According to r²SCAN+rVV10, KNa<sub>2</sub>YCl<sub>6</sub> (No. 146) has an atomic volume of 27.4 Å³ per atom.
At the r²SCAN level, Pb2Rh2O7 (Fd-3m) shows an atomic volume of 11.9 Å³ per atom.
According to r²SCAN, Ba<sub>11</sub>(CN<sub>2</sub>)<sub>2</sub>N<sub>6</sub> (No. 136) has an atomic volume of 23.6 Å³ per atom.
According to r²SCAN, AmOF (No. 166) has an atomic volume of 14.7 Å³ per atom.
At the r²SCAN level, Ba<sub>3</sub>In<sub>2</sub>Si<sub>2</sub> (No. 71) shows an atomic volume of 34.1 Å³ per atom.
At the r²SCAN+U level, NiSn<sub>2</sub>F<sub>6</sub> (No. 15) shows an atomic volume of 15.9 Å³ per atom.
According to r²SCAN, Y<sub>3</sub>Mg<sub>2</sub>Cu<sub>7</sub> (No. 166) has an atomic volume of 17.1 Å³ per atom.
At the r²SCAN+rVV10 level, C<sub>15</sub>H<sub>16</sub>O<sub>2</sub>S (No. 2) shows an atomic volume of 9.0 Å³ per atom.
At the r²SCAN level, Y<sub>2</sub>NiPt<sub>3</sub>Ga<sub>2</sub> (No. 156) shows an atomic volume of 18.1 Å³ per atom.
At the r²SCAN level, EuGe2-type SrGe<sub>2</sub> shows an atomic volume of 25.4 Å³ per atom. In experiments on SrGe2 (P-3m1), the volume is 25.11 Å³/atom (diffraction).
At the r²SCAN level, EuPaO4 (R-3m) shows an atomic volume of 13.3 Å³ per atom.
At the r²SCAN level, Pt3Si (I4/mcm) shows an atomic volume of 14.7 Å³ per atom.
At the r²SCAN level, YZr<sub>3</sub>Co<sub>8</sub> (No. 160) shows an atomic volume of 14.3 Å³ per atom.
According to r²SCAN+rVV10, Rb2YbCuCl6 (Fm-3m) has an atomic volume of 26.1 Å³ per atom.
At the r²SCAN level, Y<sub>4</sub>Pd<sub>15</sub>Sn (No. 123) shows an atomic volume of 16.9 Å³ per atom.
At the r²SCAN level, HfIr (No. 11) shows an atomic volume of 17.6 Å³ per atom.
At the r²SCAN level, MgWO<sub>4</sub> (No. 60) shows an atomic volume of 11.2 Å³ per atom. In the lab, MgWO4 (P2/c) shows a volume of 10.98 Å³/atom (diffraction).
At the r²SCAN+U level, CaLaFeWO<sub>6</sub> (No. 1) shows an atomic volume of 12.5 Å³ per atom.
According to r²SCAN, SrRh6SbAs3 (P-6m2) has an atomic volume of 16.6 Å³ per atom.
At the r²SCAN level, tetragonal CeAg2UO2Te2 (P4mm) shows an atomic volume of 21.6 Å³ per atom.
According to r²SCAN, K3HoSi3O9 (Pmn21) has an atomic volume of 16.1 Å³ per atom.
At the r²SCAN+rVV10 level, C<sub>2</sub>H<sub>8</sub>Br<sub>3</sub>CdN (No. 14) shows an atomic volume of 13.6 Å³ per atom.
At the r²SCAN level, BaSeO3 (P21/c) shows an atomic volume of 18.3 Å³ per atom.
According to r²SCAN, La2MgSn (P4/mmm) has an atomic volume of 30.5 Å³ per atom.
At the r²SCAN+U level, Cu3CoO6 (Cmmm) shows an atomic volume of 9.8 Å³ per atom.
According to r²SCAN, CaTa2Ir2 (I4/mmm) has an atomic volume of 20.6 Å³ per atom.
At the r²SCAN level, CaNpVO<sub>6</sub> (No. 15) shows an atomic volume of 14.8 Å³ per atom.
At the r²SCAN+U level, TlNi(SO<sub>4</sub>)<sub>2</sub> (No. 12) shows an atomic volume of 14.2 Å³ per atom.
At the r²SCAN+U level, ordered K<sub>0.5</sub>Na<sub>0.5</sub>CeBr<sub>4</sub> (No. 10) shows an atomic volume of 37.4 Å³ per atom.
According to r²SCAN, CaZnAsF (No. 129) has an atomic volume of 17.3 Å³ per atom.
According to r²SCAN, CsKZnSn (No. 11) has an atomic volume of 39.2 Å³ per atom.
At the r²SCAN level, LiNi3Ge (Cmcm) shows an atomic volume of 10.9 Å³ per atom.